| crystal | symmetry | system | theory | remark | result | experiment |
|---|---|---|---|---|---|---|
| rutile TiO2 | P42/mnm | (110) surface, 9.9 Å film | DFT (PBE) | - | ionization potential 7.36 eV | ionisation energy 8.2 eV ((110) face) |
| HfS5SeZr | Pm, #6 | - | PBE+D3(BJ) | - | electron effective mass 0.30 m_e | - |
| Mo | - | film, in (110) orientation,, thickness ~9 Å, Ag replacing the outermost Mo atoms | DFT-LDA | - | mean distance to the nearest neighbour 2.644 Å; height between the outermost atoms 6.731 Å; distance from a replaced site to the nearest atom of the rest of the film 2.803 Å | - |
| GeSi2 | P3m1, #156 | neutral vacant silicon site (site 4 of 8), Ge-rich limit, 48-atom supercell | DFT (r2SCAN) | doubtful: it includes the strain energy of another functional's geometry | formation energy 2.99 eV | - |
| Al6BGaP8 | P-42m, #111 | neutral vacant phosphorus site (next to 1 B), simulation box of 32 atoms | DFT (PBE) | doubtful | net spin moment of the cell 0.992 μB | - |
| ZnO | F-43m | (110) surface, 8.1 Å film | DFT (PBEsol) | - | theoretical smallest direct gap 1.214 eV | bulk ZnO (zinc blende, F-43m): band gap 3.27 eV |
| indium gallium aluminum oxide (InGa2AlO6) | R3, #146 | - | DFT-LDA | - | volume 9.8 Å³/atom | - |
| CFO3RbSr(11-20) surface | P-6m2, #187 | 7.9 Å thick | DFT (PBEsol) | - | theoretical smallest direct gap 3.619 eV | - |
| AsCdGeP(11-20) surface | R3m, #160 | 10.2 Å thick | DFT (PBE) | doubtful: it includes the strain energy of another functional's geometry | surface energy 0.17 J/m2 | - |
| aluminum indium nitride (Al3InN4) | P3m1, #156 | - | MACE-MPA-0 (machine-learned potential) | - | volume 11.9 Å³/atom | - |
| GeN8Si5 | I-4, #82 | neutral vacant silicon site (site 2 of 2), 28-atom simulation cell, with respect to the elemental phases | DFT (PBEsol) | - | formation energy 10.48 eV | - |
| HfZr intermetallic | P-6m2, #187 | zirconium-site yttrium, sublattice concentration 1/18 | DFT (r2SCAN) | - | density of states within about 0.4 eV of the Fermi level 0.858 states/eV per atom | - |